Calculated properties

HSE06, corrected for spin-orbit coupling run on thallium copper tin sulfide (Tl2Cu2SnS4) in Ibam finished: calculated energy gap = 1.14 eV; vs experiment: band gap = 1.4 eV (powder)
B3LYP run on Zn3P2S8 in P-4n2, on the r2SCAN structure finished: calculated energy gap = 3.88 eV; vs experiment: band gap = 3.12 eV (optical)
r²SCAN with its own U and V run on MoCdTeO6 in P-421m, using the r2SCAN-rVV10 relaxed structure finished: calculated energy gap = 3.98 eV; vs experiment: band gap = 3.59 eV (tetragonal)
G0W0@HSE06 run on Rb4GeP4Se12 in Pca21, using the r2SCAN-rVV10 relaxed structure finished: calculated energy gap = 3.00 eV; vs experiment: Rb4GeP4Se12 (orthorhombic): band gap = 2.0 eV
HSEsol run on ZnBa2Si2O7 in C2/c finished: calculated energy gap = 5.93 eV
DFT (PBE) run on lithium barium gallium selenide (LiBa4Ga5Se12) in P-421c finished: calculated energy gap = 1.76 eV
vdW-DF2 run on α-Al2SrO4 finished: calculated energy gap = 3.94 eV; vs experiment: band gap = 6.5 eV
PBE0 run on A15 Cr3Si finished: calculated energy gap = 0.63 eV; vs experiment: band gap = 0 eV (A15, metallic, no gap)
LC-ωPBE run on MnPSe3 in R-3, using the r2SCAN-rVV10 relaxed structure finished: calculated energy gap = 7.20 eV; vs experiment: band gap = 2.5 eV
vdW-DF2 run on Eu2O6S in C2/c finished: calculated energy gap = 0.00 eV
SCAN run on ThOTe in P4/nmm finished: calculated energy gap = 0.55 eV; vs experiment: optical gap = 1.45 eV (at an unstated temperature, by optical absorption, on a single crystal)
DD-r²SCANH with spin-orbit coupling run on rock salt SrO, at the r2SCAN geometry finished: calculated energy gap = 6.11 eV; vs experiment: band gap = 5.8 eV
G0W0@r²SCAN run on Cs2AgVS4 in Fddd, on the r2SCAN+rVV10 structure finished: calculated energy gap = 2.87 eV
PBE+D3 run on cubic SrTiO3 in Pm-3m finished: calculated energy gap = 1.88 eV; vs experiment: band gap = 3.25 eV (cubic perovskite)
HSE06+D3 run on lithium ytterbium tungsten oxide (LiYbW2O8) in P2/c finished: calculated energy gap = 4.71 eV
HSEsol run on ruthenium vanadium silicide (Ru2VSi) in Fm-3m finished: calculated energy gap = 0.00 eV
DFT-LDA run on CeMoO4Cl in Pc finished: calculated energy gap = 0.00 eV
HSE06 hybrid DFT run on Magnéli phase Ti4O7 finished: calculated energy gap = 1.46 eV; vs experiment: Ti4O7 (phase not stated): optical gap = 0.25 eV (low-temperature phase, approximate, optical absorption onset)
HSE06 hybrid DFT run on LiClO4 in Pnma finished: calculated energy gap = 8.42 eV
AM05 run on double perovskite Cs2NaFeCl6 in Fm-3m finished: calculated energy gap = 0.73 eV; vs experiment: band gap = 2.48 eV (cubic ordered double perovskite, single crystal, 90 K, optical absorption)
HSE06+D3 run on Tl3AsSe3 in R3m finished: calculated energy gap = 0.79 eV; vs experiment: band gap = 1.3 eV
optB88-vdW run on chalcopyrite GaCuS2 finished: calculated energy gap = 0.64 eV; vs experiment: band gap = 2.44 eV (chalcopyrite)
RPBE run on tetragonal ErPO4 (remark: 4f levels left out) finished: calculated energy gap = 5.86 eV
r²SCAN0 run on K2CeP2O8 in I41/amd, at the r2SCAN geometry finished: calculated energy gap = 4.19 eV; vs experiment: K2CeP2O8 (P21/c): band gap = 2.46 eV (optical absorption)
evGW0 run on Bi7O5F11 in C2, at the r2SCAN geometry finished: calculated energy gap = 6.24 eV; vs experiment: band gap = 4.05 eV (UV-vis diffuse reflectance)
B3LYP run on α-NbO2 in I41/a finished: calculated energy gap = 1.84 eV; vs experiment: band gap = 0.88 eV
LAK run on CaAl4O7 in C2/c finished: calculated energy gap = 4.70 eV
B3LYP run on Cs2ZnGe3Te8 in P212121, on the r2SCAN+rVV10 structure (remark: it relaxed far from the starting structure) finished: calculated energy gap = 1.51 eV; vs experiment: band gap = 1.07 eV (orthorhombic)
r²SCANh run on α-Li2O, at the r2SCAN geometry finished: calculated energy gap = 6.59 eV; vs experiment: band gap = 8.0 eV
DD-RSH-CAM with r²SCAN's spin-orbit coupling run on Cs2Ba3P4O14 in P212121, at the r2SCAN geometry finished: calculated energy gap = 9.24 eV
HSEsol run on FeSO4 in Pnma finished: calculated energy gap = 3.82 eV
HISS run on Rb5Li6B11O22 in C2, on the r2SCAN structure finished: calculated energy gap = 6.96 eV